DFT results

Formula & Symmetry & System & Functional & Remark & Work function [eV] & experimental value \\
\hline
SnSe$_2$ & - & Bi$_{\mathrm{Sn}}$ in a sheet, dopant: Bi, 8.33% & PBE & - & 5.92 & - \\
Cd$_2$As$_3$I & #15 & (001) face, 15.6-Å-thick slab & revPBE & - & 4.66 & - \\
B2 CoAl & #221 & (110) face, 5.9-Å-thick slab & LDA & - & 5.08 & - \\
MoGeO$_4$ & #65 & (010) face, 10.1-Å-thick slab & PBE & not the ground state & 5.13 & - \\
PdZn & - & slab cut parallel to the (101) plane, thickness ≈ 9 Å, Hg substituted for the outermost Zn & LDA & - & 4.61 & - \\
BaMgSi & P4/nmm & (100) surface, 11.5 Å film & WC & - & 2.93 & - \\
MoGeSi & #107 & (110) face, 11.5-Å-thick slab & PBE & - & 4.16 & - \\
HfZrSe$_2$Te$_2$ & #6 & isolated sheet, number of layers: 2 & LDA & doubtful & 5.23 & - \\
alpha-ThSi$_2$ & - & (110) face, 5.8-Å-thick slab & PBEsol & - & 3.74 & - \\
CdI2-type CoO$_2$ & - & isolated sheet, number of layers: 3 & r2SCAN+D3(BJ) & - & 8.08 & - \\
Y$_2$C & - & slab cut parallel to the (11$\bar{2}$0) plane, thickness ≈ 7 Å, Sc substituted for the outermost Y & PBEsol & - & 2.88 & - \\
Pt$_2$Ga$_3$ & #164 & (0001) face, 5.2-Å-thick slab & PBEsol & - & 4.53 & - \\
NiB & Cmcm & (001) surface, 7.4 Å film & PBEsol & - & 5.26 & - \\
ZrNi$_4$As$_2$ & #136 & (001) face, 5.6-Å-thick slab & PBEsol & - & 4.54 & - \\
AuCu$_3$Sn$_4$ & #12 & (010) face, 6.3-Å-thick slab & PBEsol & - & 4.44 & - \\
rock-salt InN & Fm-3m & (001) surface, 9.3 Å film & PBEsol & doubtful & 4.28 & - \\
WMoSi$_4$ & #12 & (100) face, 15.6-Å-thick slab & LDA & - & 4.66 & - \\
TaNbN$_2$ & - & slab cut parallel to the (10$\bar{1}$0) plane, thickness ≈ 10 Å, P substituted for the outermost N & LDA & - & 5.16 & - \\
Pb & - & slab cut parallel to the (0001) plane, thickness ≈ 12 Å, Sn substituted for the outermost Pb & MS2 & - & 4.22 & - \\
TiGeSb & P4/nmm & (100) surface, 3.7 Å film & PBEsol & - & 4.34 & - \\
RuGe$_2$ & #225 & (111) face, 16.9-Å-thick slab & LDA & - & 4.80 & - \\
Ag & - & (001) film, about 12 Å thick, with Pt for the outermost Ag & r2SCAN & - & 5.83 & - \\
hcp Tl & - & (0001) face, 5.6-Å-thick slab & PBE & - & 3.71 & Tl (P63/mmc): work function = 3.84 eV (compiled value for the polycrystalline element) \\
Sc2PtZn & - & (110) film, about 9 Å thick, with Ta for the outermost Sc & PBE & - & 4.02 & - \\